| formula | space group | case | method | remark | result | lab value |
|---|---|---|---|---|---|---|
| triclinic CH$_{3}$F$_{2}$NOS | P-1 | at 0.5 GPa | DD-r2SCANH | - | calculated lowest direct bandgap 9.706 eV | - |
| orthorhombic Sb$_{2}$O$_{2}$Se | Immm | - | HSE06 | doubtful | calculated lowest direct bandgap 0.879 eV | - |
| triclinic InGaB$_{2}$As$_{4}$ | P1 | +0.75% biaxial strain in the (001) plane | evGW0@r2SCAN | - | calculated lowest direct bandgap 0.541 eV | - |
| cubic barium aluminum niobate (Ba$_{2}$AlNbO$_{6}$) | Fm-3m | - | HSE06 | - | calculated lowest direct bandgap 4.621 eV | - |
| orthorhombic yttrium orthosilicate (Y$_{2}$SiO$_{5}$) | Pnma | - | HSE06 | - | calculated lowest direct bandgap 6.196 eV | Y2SiO5 (C2/c): optical gap = 6.69 eV (8 K) |
| KSrHfNbO6 | F-43m | - | B1WC | - | calculated lowest direct bandgap 3.845 eV | - |
| tetragonal Tl$_{2}$NaSbO$_{4}$ | I-4 | - | HSE06 | - | calculated lowest direct bandgap 3.295 eV | - |
| monoclinic MgSiS$_{3}$ | C2/c | - | HSE06 | - | calculated lowest direct bandgap 3.134 eV | - |
| tetragonal CsCuC$_{2}$ | P4/mmm | on the lattice of RbCuC2 | r2SCAN+D3(BJ) | - | calculated lowest direct bandgap 1.500 eV | - |
| trigonal In$_{4}$Ga$_{2}$Se$_{5}$S | P3m1 | at 2 GPa | rev-vdW-DF2 | - | calculated lowest direct bandgap 0.265 eV | - |
| C11H17NSe3 | P1 | - | GW (G₀W₀@r2SCAN) | - | calculated lowest direct bandgap 5.184 eV | - |
| rhombohedral Sr$_{2}$PtNiO$_{6}$ | R-3 | -1.5% biaxial strain in the (11-20) plane | HSE06 | - | calculated lowest direct bandgap 0.895 eV | - |
| orthorhombic CIN | Pmmn | - | HSE06+D3 | - | calculated lowest direct bandgap 5.447 eV | - |
| Zn4HgSeTe4 | P1 | +1.6% biaxial strain in the (001) plane | PBEsol | - | calculated lowest direct bandgap 0.547 eV | - |
| orthorhombic barium titanate | - | - | QSGW | - | calculated lowest direct bandgap 5.076 eV | BaTiO3 (P4mm): smallest direct gap = 3.05 eV (298 K, optical absorption) |
| rhombohedral silver metaphosphate (AgPO$_{3}$) | R-3 | on the lattice of AgVO3 | r2SCANh | - | calculated lowest direct bandgap 1.582 eV | - |
| monoclinic dibarium trisilicate (Ba$_{2}$Si$_{3}$O$_{8}$) | P2$_{1}$ | - | r²SCAN | - | calculated lowest direct bandgap 5.203 eV | - |
| LiNbO3-type MgTiO3 | R3c | +2% biaxial strain in the (0001) plane, other dimensions held | r²SCAN | - | calculated lowest direct bandgap 3.998 eV | unstrained MgTiO3 (R-3): band gap = 3.7 eV (298 K) |
| orthorhombic zinc molybdate (ZnMoO$_{4}$) | Cmcm | - | PBEsol | - | calculated lowest direct bandgap 3.644 eV | ZnMoO4 (wolframite, P2/c): band gap = 3.22 eV |
| Li2O | Pnma | at 4 GPa | DD-RSH-CAM | - | calculated lowest direct bandgap 10.02 eV | - |
| tetragonal carbon ditelluride (CTe$_{2}$) | P4$_{2}$/mnm | - | r2SCAN+D4 | - | calculated lowest direct bandgap 1.714 eV | - |
| MgCd3S2Se2 | R3m | - | r²SCAN | - | calculated lowest direct bandgap 1.357 eV | - |
| rhombohedral strontium orthovanadate (Sr$_{3}$V$_{2}$O$_{8}$) | R-3m | -0.75% uniaxial strain along [1-100] | HSE06 | - | calculated lowest direct bandgap 5.429 eV | unstrained Sr3V2O8 (R-3m): band gap = 3.75 eV (powder, UV-vis diffuse reflectance) |
| orthorhombic Y$_{3}$NbO$_{7}$ | Cmcm | +2.4% biaxial strain in the (001) plane | HSE06 | - | calculated lowest direct bandgap 4.634 eV; directionally averaged hole effective mass (harmonic mean) 1.825 mₑ; strain energy 12.68 meV atom⁻¹; mean biaxial stress (tension positive) 6.263 GPa | - |
| tetragonal Li$_{4}$OBr$_{2}$ | I4/mmm | -1% biaxial strain in the (110) plane | r2SCANh | - | calculated lowest direct bandgap 6.476 eV | - |
| orthorhombic C$_{2}$H$_{6}$IAs | Pbca | on the lattice of C2H6ISb | DD-PBE0+SOC | - | calculated lowest direct bandgap 5.175 eV | - |
| orthorhombic Ba$_{2}$HgS$_{3}$ | Pnma | - | GW (G₀W₀@r2SCAN) | - | calculated lowest direct bandgap 2.482 eV | - |
| Ga4S3Se2Te | Cm | on the lattice of In4S3Se2Te | HSE06+D3(BJ) | - | calculated lowest direct bandgap 0.891 eV | - |
| MgBe3Se4 | P-43m | +3% biaxial strain in the (001) plane, other dimensions held | PBEsol+D3(BJ) | - | calculated lowest direct bandgap 2.562 eV | - |
| trigonal Zn$_{8}$S$_{5}$Se$_{2}$Te | P3m1 | +1.5% biaxial strain in the (0001) plane | HSE06 | - | calculated lowest direct bandgap 1.249 eV; median of the optical transition energies 6.657 eV | - |
| monoclinic In$_{3}$Ga$_{5}$As$_{7}$Sb | Pm | on the lattice of In3Ga5P7Sb | HSE06 | - | calculated lowest direct bandgap 0.355 eV | - |
| α-strontium aluminate | - | -1.5% biaxial strain in the (010) plane, other dimensions held | TM | - | calculated lowest direct bandgap 4.381 eV | unstrained SrAl2O4 (P21): optical gap = 6.5 eV (onset of fundamental absorption in VUV spectra) |